DFT results

| Crystal | Symmetry | System | expt. | Method | Remark | Result |
|---|---|---|---|---|---|---|
| chalcopyrite AgInS2 | I-42d | - | - | rVV10 | - | formation energy -0.44 eV per atom |
| B2 cesium auride | - | - | a = 4.262 Å (diffraction) | r2SCAN+rVV10 | - | lattice constant a 4.190 Å |
| Co2Al5 | P63/mmc, no. 194 | - | a = 7.671, c = 7.608 Å (Co2Al5 type) | MS2 | - | lattice constant a 7.613 Å; lattice constant c 7.527 Å |
| Fe4O5 | Cmcm, no. 63 | - | - | optB86b-vdW | - | calculated band gap 0.00 eV |
| iron orthosilicate olivine | - | - | bulk modulus = 134 GPa (fayalite (olivine), single crystal, 298 K, adiabatic) | r2SCAN | - | bulk modulus 140 GPa |
| europium hexaboride (EuB6) | Pm-3m, no. 221 | - | saturation moment per atom = 1 μB (cubic hexaboride) | PBE0 | - | magnetic moment 1.00 μB per atom |
| cubic perovskite barium iridate | - | - | - | r2SCAN | - | spin moment of Ir 0.28 μB |
| PtAs2 | Pa-3 | - | - | BEEF-vdW | - | elastic constant C33 262 GPa; elastic constant C44 61.4 GPa; elastic constant C66 61.4 GPa |
| thallium bismuth telluride (TlBiTe2) | R-3m, no. 166 | - | - | r2SCAN0 | - | volume 35.4 Å³ per atom |
| inverse spinel cobalt gallate | Imma, no. 74 | - | - | HSE06 | - | calculated least direct gap 2.62 eV |
| CdI2-type iron(II) iodide | - | - | ordered moment = 3.7 μB (for Fe) | PBE+D3 | D3 may have made this false | spin moment of Fe 3.41 μB |
| B2 thallium chloride | - | - | C44 = 7.69 GPa (single crystal) | B3LYP | - | elastic constant C33 38.6 GPa; elastic constant C44 2.6 GPa; elastic constant C66 2.6 GPa |
| AgAsSe2 | R-3m, no. 166 | - | a = 3.915, c = 20.376 Å (diffraction) | HSE06 | - | lattice constant a 3.874 Å; lattice constant c 19.785 Å |
| chromium (Cr) | Im-3m, no. 229 | - | volume = 11.99 Å³/atom (diffraction) | PBE | - | volume 11.8 Å³ per atom |
| Tl2TeBr6 | P4/mnc, no. 128 | after r2SCAN+rVV10 structural relaxation | optical gap = 2.06 eV (optical) | PBEsol-1/2 | - | calculated least direct gap 2.92 eV |
| Fe2Mo3O8 | P63mc, no. 186 | - | a = 5.773, c = 10.054 Å (hexagonal kamiokite, paramagnetic, 300 K, powder X-ray diffraction refinement) | PBE | - | lattice constant a 5.812 Å; lattice constant c 9.955 Å |